Computed values

Au₃AsSe₃ (R3c) (compare: mixture) was studied in RPBE, where its GGA-RPBE atomic volume equals 27.94 Å³/atom and its ΔEf (RPBE) equals -0.067 eV/atom.

Within r2SCAN, TaV₂PN (Cmcm) is found to have an atomic volume of 11.9 Å³/atom.

NaTlO₂ (R3̄m) was studied in r2SCANh, where its calculated smallest direct gap equals 1.85 eV, its bandgap calculated with spin–orbit coupling (SOC) equals 1.70 eV, its mass density equals 8.11 g/cm3 and its energy relative to the most stable decomposition products equals -150 meV/atom.

Within PBE, SiO(SO₄) (C2/c) is found to have an E_f of -1.68 eV/atom.

Hf₂N (dihafnium nitride) (P4₂/mnm) was studied in r2SCAN, where its mass density equals 13.37 g/cm3, its cohesion energy equals 7.19 eV/atom and its DOS(EF) equals 0.40 per eV per atom.

Within r2SCAN+U, Li₂Ni₃GeO₆ (P2/m) is found to have a largest local moment of 1.67 Bohr magnetons, a volume magnetization μ0M of 0.00 T and an energy of the lowest non-ferromagnetic order relative to the ferromagnetic state of -105.4 meV per magnetic atom.

Within r2SCAN+rVV10, Li4CaEuPb2 (R-3m) is found to have a calculated Eg of 0.00 eV.

MoRh₃ (Pm3̄m) was studied in r2SCAN, where its calculated Eg equals 0.00 eV.

rhombohedral Sb2Te3 (R-3m) was studied in r2SCAN+rVV10, where its mass density equals 6.33 g/cm3 and its cohesion energy equals 2.75 eV/atom. Experiment gives it a density of 6.44 g/cm³ (tetradymite) and a cohesive energy of 2.53 eV per atom (heats of formation).

CoFe₄AlO₈ (R3m) was studied in r2SCAN+U, where its calculated smallest direct gap equals 1.83 eV.

BaMn₂As₂ (barium manganese arsenide) (P3̄m1) was studied in r2SCAN+rVV10, where its largest local moment equals 4.07 Bohr magnetons, its volume magnetization μ0M equals 0.00 T and its energy of the lowest non-ferromagnetic order relative to the ferromagnetic state equals -278 meV per magnetic atom. As measured, BaMn2As2 (ThCr2Si2 type, I4/mmm) has an ordered moment of 3.9 μB (for Mn).

Within PBEsol+DMFT at 600 K, NiSb2O6 (P42/mnm) is found to have a proportion of states on the magnetic ions at that gap's poorer edge of 0.0 %.

Li₂MnH₅ (Cmcm) was studied in PBE, where its net magnetic moment μ equals 0.00 μB per atom.

Within vdW-DF3-opt2, P₂Se₂S (Cmc2₁) is found to have a mass density of 3.41 g/cm3.

Within r2SCAN+rVV10, Tl₃BiTe₃ (R3c) is found to have an E_f of -0.33 eV/atom.

Within HSEsol, LiBiSe2 (Fd-3m) is found to have a calculated smallest direct gap of 2.21 eV, a bandgap calculated with spin–orbit coupling (SOC) of 1.33 eV, a mass density of 6.64 g/cm3 and an energy relative to the most stable decomposition products of -21 meV/atom.